* monoclinic Tl₂YAgTe₃ in P2₁/m, No. 11: r2SCAN+rVV10 net magnetic moment μ 0.0 Bohr magnetons per atom
* hexagonal Nd₃Ni₂CuGa₃ in P6̄2m, No. 189: GGA-PBE heat of formation -0.5 eV/atom
* monoclinic BaYFe₄O₇ in C2, No. 5: r2SCAN+U net magnetic moment μ 0.0 Bohr magnetons per atom
* orthorhombic CaRhIn in Pnma, No. 62: r²SCAN heat of formation -0.6 eV/atom
* monoclinic Ac₂NiH₆ in P2₁/m, No. 11: r²SCAN calculated density 6.77 g/cc, energy above the convex hull of competing phases 22 meV/atom, energy of cohesion 3.44 eV/atom
* orthorhombic K₂CuP in Cmcm, No. 63: HSE calculated minimum direct band gap 2.02 eV, calculated density 2.70 g/cc, energy above the convex hull of competing phases -26 meV/atom
* cubic NaAu₂ in Fd3̄m, No. 227: GGA-PBE cell volume per atom 21 A^3/atom [measured: volume = 20.16 Å³/atom (diffraction)]
* monoclinic Ra₂LaBiO₆ in C2/m, No. 12: r2SCANh calculated minimum direct band gap 3.69 eV, calculated density 8.53 g/cc, energy above the convex hull of competing phases -101 meV/atom
* monoclinic Ag₂PdBr₆ in C2/m, No. 12: HSE06 with spin-orbit coupling calculated band-gap energy 0.5 eV
* hexagonal SiP₂O₇ in P6₃/m, No. 176: r²SCAN calculated density 2.89 g/cc, energy above the convex hull of competing phases 6 meV/atom, energy of cohesion 5.63 eV/atom [measured: SiP2O7 (AIII, monoclinic, P21/c): density = 3.046 g/cm³ (single crystal, X-ray density, X-ray diffraction)]
* tetragonal Rb₂BeCo₂O₄ in P4₂/nnm, No. 134: r²SCAN net magnetic moment μ 0.0 Bohr magnetons per atom
* orthorhombic CaCuIn₂ in Cmcm, No. 63: r²SCAN cell volume per atom 22 A^3/atom [measured: volume = 22.09 Å³/atom (diffraction)]